* AgVOF4 (space group P21/c): PBE+U largest spin moment on one atom 0.000 μB
* Si3Ge3N8 (space group Pm): DFT-PBE shortest distance from Si to its first shell of neighbours 1.729 Å, longest distance from Si to its first shell of neighbours 1.781 Å
* CoPd (space group P4/mmm): WC density of states within about 0.4 eV of the Fermi level 1.272 states/eV per atom, spin polarisation near the Fermi level -74.60 %, largest spin moment on one atom 1.937 μB [lab value: CoPd (alloy, Fm-3m): ordered moment = 2 μB (for Co, neutron diffuse scattering)]
* WMoO6, 2D slab: DFT-PBEsol lattice constant a 3.715 Å, lattice constant b 3.806 Å, mean distance to the nearest neighbour 1.780 Å, height between the outermost atoms 6.321 Å
* BaMnO3 (space group R3m): DFT-PBEsol magnetic moment 0.20 μB/atom
* BaSnF6 (barium hexafluorostannate) (space group P2/m): DFT-PBE formation energy -2.75 eV/atom
* tetragonal lead titanate (space group P4mm), +0.75% uniaxial strain along [110]: DFT-PBE mean transverse strain -0.390 %
* MgZnO2 (space group P3m1), P3m1 order with 38% unlike pairs: DFT-PBE volume 12.3 Å³/atom
* HfMoC (space group Pnma): MACE-MPA-0 (machine-learned potential) lowest optical phonon at the zone centre (negative if imaginary) 53.43 cm⁻¹
* BaPbSn2O6 (space group Amm2), +0.5% biaxial strain in the (001) plane: DFT-PBEsol electron effective mass 0.23 m_e
* MoWS4 (space group P-6m2): DFT-PBE (remark: doubtful: it includes the strain energy of another functional's geometry) formation energy -0.84 eV/atom
* Ag2PdBr4 (space group P4/mmm): DFT-PBEsol volume 24.8 Å³/atom
* wurtzite aluminum antimonide: HSE06@PBE theoretical smallest direct gap 1.514 eV [lab value: AlSb (F-43m): smallest direct gap = 2.22 eV (300 K)]
* ScZrMnCo (space group P4mm): PET-OMat-S (machine-learned potential) shear modulus (Hill average) 48.33 GPa, Young's modulus (Hill average) 124.6 GPa, elastic constant C11 173.3 GPa, elastic constant C12 79.75 GPa, elastic constant C13 58.72 GPa, elastic constant C33 152.2 GPa
* AlB3N4 (space group Imm2): WC (remark: doubtful: it includes the strain energy of another functional's geometry) formation energy -1.06 eV/atom
* Sn2SSe (space group P4/mmm): DFT-PBE formation energy -0.40 eV/atom
* Hf3Nb3Al2C4 (space group P-3m1), +1.5% uniaxial strain along [0001]: PET-MAD-S 1.6 (machine-learned potential) volume 14.4 Å³/atom
* InAlS3 (space group R-3): SevenNet-0 (machine-learned potential) formation energy -0.76 eV/atom
* CoNiSi4 (space group P4/mmm), -1% uniaxial strain along [001]: DFT-PBE theoretical band gap 0.00 eV
* GeSiO4 (space group P-421m), +1.2% biaxial strain in the (001) plane: rigid-ion Morse (force field) volume 9.0 Å³/atom
* BaSrZr2O6 (space group Imm2): DFT-PBE (remark: doubtful: the cell may not be fully relaxed) volume 14.9 Å³/atom
* beta-quartz silica, +1.5% biaxial strain in the (0001) plane: DFT-PBEsol strain normal to the (0001) plane -1.826 %
* PbGeCTe (space group R3m), on the lattice of PbSiCTe: rVV10 (remark: without LO-TO splitting) highest zone-center phonon 651 cm-1
* BaYMn2O5 (space group P4/mmm): RPBE (remark: not the ground state) density of states within about 0.2 eV of the Fermi level 0.264 states/eV per atom, spin polarisation near the Fermi level 15.87 %, largest spin moment on one atom 3.527 μB [lab value: BaYMn2O5 (P4/nmm): ordered moment = 2.91 μB (for Mn, powder neutron diffraction)]
* YInGa2O6 (space group P-3m1): SevenNet-l3i5+D3(BJ) (machine-learned potential) elastic constant C44 93.84 GPa, Poisson's ratio (Hill average) 0.318, longitudinal speed of sound in a polycrystal 6.571 km/s, transverse speed of sound in a polycrystal 3.396 km/s, elastic Debye temperature 492.0 K
* Mn2CuSi4 (space group Cmcm): DFT-PBE volume 12.0 Å³/atom
* rock-salt scandium nitride (space group Fm-3m), +2.25% shear strain between [110] and [001]: DFT-PBE density of states within about 0.2 eV of the Fermi level 0.024 states/eV per atom
* CuIn2Sn2 (space group C2/c), -1% biaxial strain in the (100) plane: SevenNet-l3i5 (machine-learned potential) volume 24.1 Å³/atom
* MoS2 (molybdenum disulfide), 2D slab, +0.5% biaxial strain in its plane: DFT-PBE ionization potential 5.89 eV
* SnSi3C4 (space group P-43m): DFT-PBEsol theoretical smallest direct gap 1.764 eV
* BaCaO2 (space group P-6m2): DFT-PBE formation energy -2.53 eV/atom
* IrCu3 (space group Cmmm), at 8 GPa: DFT-PBEsol theoretical band gap 0.00 eV